DFT results

DFT-r2SCAN predicts that Ba2Mn2FeCoP4 (space group C222) (at 6 GPa) has a theoretical bandgap energy of 0.00 eV. DFT-HSE06 predicts that CdAs2 (space group I4122) (-2.4% uniaxial strain along [110], other dimensions held) has a theoretical bandgap energy of 0.90 eV. As measured, unstrained CdAs2 (I4122) has a band gap of 1.0 eV (298 K). HSE03 gives AsSAt (space group P21/m) a theoretical bandgap energy of 1.50 eV. DFT-HSE06 gives Mo3STe5 (space group P3m1) a theoretical bandgap energy of 0.00 eV. rev-vdW-DF2 gives Al6Si5 (space group R-3c) (-1.6% isotropic strain within the (0001) plane) a theoretical bandgap energy of 0.51 eV. DFT (LDA) predicts that Bi2ZnK2Cs2 (space group R-3m) has a theoretical bandgap energy of 0.64 eV. DD-r2SCANH gives Sn2GeSiO8 (space group C2/m) a theoretical bandgap energy of 4.75 eV. DFT-HSE06 predicts that Ge3C (space group R3m) has a theoretical bandgap energy of 0.00 eV. HISS predicts that tetragonal CdAg2I4 (space group I-42m) (+1.2% isotropic strain within the (100) plane) has a theoretical bandgap energy of 3.37 eV. TPSSh predicts that RbCdAs (space group P4/nmm) has a theoretical bandgap energy of 0.85 eV. DFT-HSE06 predicts that Zn2GeO4 (space group I-42m) has a theoretical bandgap energy of 3.95 eV. In experiments on Zn2GeO4 (R-3), the band gap is 4.68 eV. DFT-PBEsol gives Zn2IrAg (space group I-4m2) a theoretical bandgap energy of 0.00 eV. rSCAN gives Zn3NiSc2 (space group R-3m) a theoretical bandgap energy of 0.00 eV. DFT-HSE06 gives TiAg3F7 (space group R3m) ([11-20] axis strained uniaxially by -2%) a theoretical bandgap energy of 3.37 eV. DFT-PBEsol predicts that V2TiHfGe2 (space group I4mm) has a theoretical bandgap energy of 0.00 eV. AM05 predicts that Si2Ge3C (space group Imm2) has a theoretical bandgap energy of 0.00 eV. MGGAC gives TlZnCsF4 (space group I4mm) (under uniaxial strain of +3% in the [001] direction, other dimensions fixed) a theoretical bandgap energy of 4.48 eV. DFT-HSE06 gives ScN (space group R3m) a theoretical bandgap energy of 3.83 eV. In the lab, ScN (Fm-3m) shows a band gap of 0.9 eV. PBEsol+D3 predicts that Ba2GeO4 (space group I4/mmm) has a theoretical bandgap energy of 2.20 eV. DFT (LDA) gives GaPd3Ba2 (space group Pmm2) (keeping the Ba2Au3Ga lattice) a theoretical bandgap energy of 0.00 eV. vdW-DF-C09 predicts that GaLiSe2 (space group P-4m2) has a theoretical bandgap energy of 1.31 eV. When GaLiSe2 (Pna21) is measured, the band gap is 3.34 eV (single crystal, 298 K). GW (G0W0@HSE06) predicts that BiSr2SbO6 (space group R-3) (under an applied pressure of 4 GPa) has a theoretical bandgap energy of 4.00 eV. WC gives Ga2BiLaO6 (space group Imm2) a theoretical bandgap energy of 3.01 eV. PBE0@PBE predicts that Al3InP4 (space group Pm) has a theoretical bandgap energy of 2.99 eV. DFT-PBEsol predicts that ZnCdSSe (space group P3m1) has a theoretical bandgap energy of 1.10 eV. Measurements on Cd0.5Zn0.5S0.5Se0.5 (wurtzite, P63mc) find a band gap of 2.43 eV (film, 300 K, optical transmission). MN12-SX gives HgMgSe2 (space group P3m1) a theoretical bandgap energy of 0.95 eV. DFT-HSE06 predicts that HgZnZr2Sc8 (space group I4/mmm) ([110] axis strained uniaxially by +2%) has a theoretical bandgap energy of 0.00 eV. GW (G0W0@r2SCAN) predicts that LaNaTe2 (space group P-3m1) has a theoretical bandgap energy of 2.31 eV. DFT-HSE06 gives Mo3Ru2N5 (space group P-6m2) a theoretical bandgap energy of 0.00 eV. vdW-DF-cx predicts that CuIr2Mg3 (space group Cmmm) has a theoretical bandgap energy of 0.00 eV. DFT-HSE06 gives PbHgCu2Se4 (space group I-42m) a theoretical bandgap energy of 0.00 eV. DFT-HSE06 predicts that Sn3GeO4 (space group P1) has a theoretical bandgap energy of 2.31 eV.